Formula; Space group; System; Theory; Remark; Result; experiment
In2Ga2P3As; R3m; -; LAK; doubtful: it includes the strain energy of another functional's geometry; E_f -0.44 eV atom⁻¹; -
GaAlNP; R3m; at 2.5 GPa; PBE0; -; calculated electronic band gap 0.92 eV; -
ordered In0.5Ga0.25Al0.25N; I-42m, no. 121; -; PET-MAD-S 1.6 (machine-learned potential); -; E_f -0.58 eV atom⁻¹; -
Fe2PtNi; Pmmm, no. 47; -; PBE; -; net magnetization 1.60 μB per atom; -
In3AlP2As2; Cm; +1% biaxial strain in the (001) plane; PBEsol; -; electron effective mass 0.04 m₀; -
ordered In0.25Ga0.75N; P63mc, no. 186; -; PBEsol; without LO-TO splitting; highest phonon wavenumber at q = 0 (without LO–TO splitting) 661 cm⁻¹; -
Ga2NCl; P3m1, no. 156; -; rVV10; without LO-TO splitting; highest phonon wavenumber at q = 0 (without LO–TO splitting) 632 cm⁻¹; -
Cs3AuS; P63/mmc, no. 194; -; PBEsol; -; calculated electronic band gap 1.81 eV; -
TiPtSi; Pnma, no. 62; under biaxial strain of +2.4% in the (100) plane; r²SCAN; -; average volume per atom 15.2 Å³/atom; -
Cd3SeTe2; P3m1, no. 156; -; LDA; -; E_f -0.41 eV atom⁻¹; -
Al2GeSiO7; Cm, no. 8; under biaxial strain of +0.5% in the (001) plane; r²SCAN; -; calculated electronic band gap 4.17 eV; -
CaAgAs; P63/mmc; -; LDA; -; average volume per atom 20.8 Å³/atom; CaAgAs (P-62m): volume = 21.32 Å³/atom (diffraction)
WCo; Pm-3m; on the lattice of TaCo; PBEsol; -; "average DOS within approximately ±0.4 eV of the Fermi level 1.514 states/eV per atom; max. Γ phonon freq. (computed cell) 100.8 cm⁻¹; largest on-site spin moment 1.166 μB"; -
ScInSe2Te; -; freestanding sheet, constrained to the ScAsSe2Te lattice; PBE; doubtful; ionization energy 5.38 eV; -
PtSSe; -; sheet, +2% biaxial strain in its plane; GFN1-xTB (tight binding); -; "strain energy 6.848 meV per atom; mean in-plane 2D stress (positive = tensile) 1.389 N/m"; -
K2AuMnF6; Fm-3m, no. 225; -; PBEsol; -; calculated electronic band gap 0.00 eV; -